fcc Co | PBE | elastic modulus C12: 170.0 GPa | elastic modulus C44: 144.1 GPa | largest local magnetic moment (spin contribution): 1.739 Bohr magnetons; vs experiment: C12 = 160 GPa (298 K), C44 = 92 GPa (298 K); Co (cubic close-packed (fcc), nanocrystalline, Fm-3m): ordered moment = 1.8 μB (film, 21.6 nm, for Co, 300 K, SQUID magnetometry)
ZrO2 (P42/nmc) | PBEsol | elastic modulus C12: 223.9 GPa | elastic modulus C13: 64.79 GPa | elastic modulus C44: 31.73 GPa
InFeO3 (#221) | PBE | elastic modulus C12: 127.3 GPa | elastic modulus C44: 69.70 GPa | Poisson's ratio (Voigt–Reuss–Hill average): 0.327 | aggregate compressional wave velocity VP: 6.179 km/s | speed of sound (shear waves, polycrystal): 3.132 km/s | ΘD (elastic): 470.7 K
Heusler VMn2Al (#225) | PBEsol (remark: doubtful) | elastic modulus C12: 151.6 GPa | elastic modulus C44: 130.8 GPa | largest local magnetic moment (spin contribution): 1.324 Bohr magnetons | Poisson's ratio (Voigt–Reuss–Hill average): 0.276 | aggregate compressional wave velocity VP: 7.314 km/s | speed of sound (shear waves, polycrystal): 4.068 km/s; vs experiment: ordered moment = 1.5 μB (L21, for Mn, 298 K, neutron powder diffraction)
MnPtP (#216) | PBEsol | elastic modulus C12: 153.8 GPa | elastic modulus C44: 16.79 GPa | largest local magnetic moment (spin contribution): 3.671 Bohr magnetons | Poisson's ratio (Voigt–Reuss–Hill average): 0.479
Heusler MnCo2Ga | r²SCAN | elastic modulus C12: 152.2 GPa | elastic modulus C44: 154.7 GPa | largest local magnetic moment (spin contribution): 3.025 Bohr magnetons | Poisson's ratio (Voigt–Reuss–Hill average): 0.273 | aggregate compressional wave velocity VP: 6.021 km/s | speed of sound (shear waves, polycrystal): 3.364 km/s; vs experiment: ordered moment = 3 μB (L21, for Mn)
Fe2CoZn (#123), on the lattice of Fe2CoAl | PBE | elastic modulus C12: 171.4 GPa | elastic modulus C13: 135.2 GPa | elastic modulus C33: 228.8 GPa | elastic modulus C44: 110.9 GPa | largest local magnetic moment (spin contribution): 2.587 Bohr magnetons | Poisson's ratio (Voigt–Reuss–Hill average): 0.338
alpha-Fe | r²SCAN | elastic modulus C12: 155.9 GPa | elastic modulus C44: 99.69 GPa | largest local magnetic moment (spin contribution): 2.693 Bohr magnetons | Poisson's ratio (Voigt–Reuss–Hill average): 0.336 | aggregate compressional wave velocity VP: 5.815 km/s | speed of sound (shear waves, polycrystal): 2.888 km/s; vs experiment: C12 = 141 GPa (α, bcc, single crystal, 298 K), C44 = 118 GPa (cubic, single crystal, 298 K, adiabatic), ordered moment = 2.2 μB (bcc, for Fe, 0 K, neutron diffraction), Poisson's ratio = 0.29 (Armco iron), longitudinal speed of sound = 5.95 km/s (polycrystal, 295 K), transverse speed of sound = 3230 m/s, or 3.23 km/s (from measured elastic properties)
L10 NiFe (P4/mmm) | r²SCAN | elastic modulus C12: 71.37 GPa | elastic modulus C13: 151.5 GPa | elastic modulus C33: 294.3 GPa | elastic modulus C44: 114.0 GPa | largest local magnetic moment (spin contribution): 2.909 Bohr magnetons | Poisson's ratio (Voigt–Reuss–Hill average): 0.320; vs experiment: Fe0.5Ni0.5 (alloy, Fm-3m): ordered moment = 2.6 μB (for Fe, neutron diffraction and magnetometry)
fcc Ni | PBEsol | elastic modulus C12: 185.3 GPa | elastic modulus C44: 152.0 GPa | largest local magnetic moment (spin contribution): 0.709 Bohr magnetons | Poisson's ratio (Voigt–Reuss–Hill average): 0.294 | aggregate compressional wave velocity VP: 6.366 km/s | speed of sound (shear waves, polycrystal): 3.441 km/s; vs experiment: C12 = 147.3 GPa (fcc), C44 = 124 GPa (298 K), ordered moment = 0.6 μB (for Ni, reduced to saturation at 0 K), Poisson's ratio = 0.31 (polycrystal, 295 K), longitudinal speed of sound = 5600 m/s (298 K), transverse speed of sound = 3 km/s (isotropic)
CoPtAl2 (P4/mmm) | PBE | elastic modulus C12: 164.9 GPa | elastic modulus C13: 150.6 GPa | elastic modulus C33: 250.2 GPa | elastic modulus C44: 104.2 GPa | largest local magnetic moment (spin contribution): 0.799 Bohr magnetons | Poisson's ratio (Voigt–Reuss–Hill average): 0.336
B2 FeCo | PBEsol | elastic modulus C12: 181.2 GPa | elastic modulus C44: 151.4 GPa | largest local magnetic moment (spin contribution): 2.773 Bohr magnetons | Poisson's ratio (Voigt–Reuss–Hill average): 0.293 | aggregate compressional wave velocity VP: 6.534 km/s | speed of sound (shear waves, polycrystal): 3.535 km/s; vs experiment: ordered moment = 2.8 μB (for Fe, ordered alloy, approximate, neutron diffraction and magnetization)
L12 PtFe3 (Pm-3m) | PBEsol | elastic modulus C12: 175.2 GPa | elastic modulus C44: 104.9 GPa | largest local magnetic moment (spin contribution): 2.579 Bohr magnetons | Poisson's ratio (Voigt–Reuss–Hill average): 0.359 | aggregate compressional wave velocity VP: 4.724 km/s | speed of sound (shear waves, polycrystal): 2.213 km/s; vs experiment: ordered moment = 2.7 μB (ordered fcc, for Fe)
B2NP (#156) | PBEsol (remark: doubtful) | elastic modulus C12: 92.15 GPa
ZrRuN2 (#123) | PBEsol | elastic modulus C12: 310.4 GPa | elastic modulus C13: 139.2 GPa | elastic modulus C33: 596.6 GPa | elastic modulus C44: 36.56 GPa | largest local magnetic moment (spin contribution): 0.347 Bohr magnetons | Poisson's ratio (Voigt–Reuss–Hill average): 0.368
YCu2Er (#225), on the lattice of YCu2In | r²SCAN | elastic modulus C12: 97.34 GPa | elastic modulus C44: 56.59 GPa | largest local magnetic moment (spin contribution): 2.893 Bohr magnetons | Poisson's ratio (Voigt–Reuss–Hill average): 0.328 | aggregate compressional wave velocity VP: 4.564 km/s | speed of sound (shear waves, polycrystal): 2.311 km/s
GaNi3 (Pm-3m) | r2SCAN+rVV10 | elastic modulus C12: 172.6 GPa | elastic modulus C44: 136.3 GPa | largest local magnetic moment (spin contribution): 0.341 Bohr magnetons | Poisson's ratio (Voigt–Reuss–Hill average): 0.307 | aggregate compressional wave velocity VP: 5.948 km/s | speed of sound (shear waves, polycrystal): 3.141 km/s; vs experiment: C12 = 123.2 GPa (rectangular parallelepiped resonance), C44 = 107.5 GPa (rectangular parallelepiped resonance)
Co2FeMg (#225) | PBE | elastic modulus C12: 115.1 GPa | elastic modulus C44: 97.69 GPa | largest local magnetic moment (spin contribution): 2.620 Bohr magnetons | Poisson's ratio (Voigt–Reuss–Hill average): 0.297 | aggregate compressional wave velocity VP: 5.798 km/s | speed of sound (shear waves, polycrystal): 3.115 km/s
L12-ordered NiPd3 | PBE | elastic modulus C12: 146.7 GPa | elastic modulus C44: 79.33 GPa | largest local magnetic moment (spin contribution): 0.818 Bohr magnetons | Poisson's ratio (Voigt–Reuss–Hill average): 0.350 | aggregate compressional wave velocity VP: 4.729 km/s | speed of sound (shear waves, polycrystal): 2.272 km/s
MnCo2Ge (Fm-3m) | LDA | elastic modulus C12: 204.1 GPa | elastic modulus C44: 146.5 GPa | largest local magnetic moment (spin contribution): 2.880 Bohr magnetons | Poisson's ratio (Voigt–Reuss–Hill average): 0.314 | aggregate compressional wave velocity VP: 6.460 km/s | speed of sound (shear waves, polycrystal): 3.364 km/s; vs experiment: ordered moment = 3.25 μB (for Mn, XMCD)
VPtSi (#216), on the lattice of VNiSi | PBEsol | elastic modulus C12: 358.3 GPa | elastic modulus C44: 71.16 GPa | largest local magnetic moment (spin contribution): 0.680 Bohr magnetons | Poisson's ratio (Voigt–Reuss–Hill average): 0.433 | aggregate compressional wave velocity VP: 6.294 km/s | speed of sound (shear waves, polycrystal): 2.163 km/s
Cr2CN (#123) | PBE (remark: not the ground state) | elastic modulus C12: 210.5 GPa | elastic modulus C13: 124.7 GPa | elastic modulus C33: 396.2 GPa | elastic modulus C44: 105.8 GPa | largest local magnetic moment (spin contribution): 1.797 Bohr magnetons
ZrVCN (#123), on the lattice of ZrNbCN | PBEsol | elastic modulus C12: 101.0 GPa | elastic modulus C13: 77.47 GPa | elastic modulus C33: 331.2 GPa | elastic modulus C44: 134.1 GPa | Poisson's ratio (Voigt–Reuss–Hill average): 0.187 | aggregate compressional wave velocity VP: 7.831 km/s
RhCu (Pm-3m) | PBEsol | elastic modulus C12: 212.3 GPa | elastic modulus C44: 141.8 GPa | largest local magnetic moment (spin contribution): 0.674 Bohr magnetons | Poisson's ratio (Voigt–Reuss–Hill average): 0.394
CoNiIn2 (#123) | PBEsol | elastic modulus C12: 121.4 GPa | elastic modulus C13: 123.7 GPa | elastic modulus C33: 188.8 GPa | elastic modulus C44: 79.86 GPa | largest local magnetic moment (spin contribution): 0.717 Bohr magnetons | Poisson's ratio (Voigt–Reuss–Hill average): 0.331
VMn2Si (#225) | PBEsol | elastic modulus C12: 173.9 GPa | elastic modulus C44: 160.3 GPa | largest local magnetic moment (spin contribution): 0.484 Bohr magnetons | Poisson's ratio (Voigt–Reuss–Hill average): 0.264 | aggregate compressional wave velocity VP: 7.848 km/s | speed of sound (shear waves, polycrystal): 4.446 km/s
L21 Co2FeGa | PBEsol | elastic modulus C12: 181.4 GPa | elastic modulus C44: 150.2 GPa | largest local magnetic moment (spin contribution): 2.729 Bohr magnetons | Poisson's ratio (Voigt–Reuss–Hill average): 0.302 | aggregate compressional wave velocity VP: 6.210 km/s | speed of sound (shear waves, polycrystal): 3.307 km/s
rocksalt NdSe | PBE | elastic modulus C12: 26.66 GPa | elastic modulus C44: 15.43 GPa | largest local magnetic moment (spin contribution): 3.261 Bohr magnetons | Poisson's ratio (Voigt–Reuss–Hill average): 0.317 | aggregate compressional wave velocity VP: 3.842 km/s | speed of sound (shear waves, polycrystal): 1.989 km/s; vs experiment: ordered moment = 1.57 μB (cubic, for Nd, 4.2 K)
TaCo (Pm-3m) | r²SCAN (remark: not the ground state) | elastic modulus C12: 161.5 GPa | elastic modulus C44: 106.7 GPa | largest local magnetic moment (spin contribution): 1.669 Bohr magnetons | Poisson's ratio (Voigt–Reuss–Hill average): 0.305
FeCo3 (#221) | r²SCAN | elastic modulus C12: 184.6 GPa | elastic modulus C44: 134.4 GPa | largest local magnetic moment (spin contribution): 2.871 Bohr magnetons | Poisson's ratio (Voigt–Reuss–Hill average): 0.346 | aggregate compressional wave velocity VP: 5.784 km/s | speed of sound (shear waves, polycrystal): 2.806 km/s
Mn (Im-3m) | PBEsol | elastic modulus C12: 249.9 GPa | elastic modulus C44: 146.4 GPa | largest local magnetic moment (spin contribution): 0.631 Bohr magnetons; vs experiment: Mn (α, I-43m): ordered moment = 0.5 μB (for Mn, neutron diffraction)
NbNi3 (#221) | PBE | elastic modulus C12: 175.1 GPa | elastic modulus C44: 29.24 GPa | largest local magnetic moment (spin contribution): 0.249 Bohr magnetons | Poisson's ratio (Voigt–Reuss–Hill average): 0.423 | aggregate compressional wave velocity VP: 5.231 km/s | speed of sound (shear waves, polycrystal): 1.914 km/s